formula; symmetry; measured; functional; result
In₃Ti₉O₂ (11-1) surface; C2/m, No. 12; -; r²SCAN; surface energy σ 1.6 J/m^2
CuNa₂F₄; P2₁/c, No. 14; volume = 12.26 Å³/atom (diffraction); HSE; volume per atom 12 Å3/atom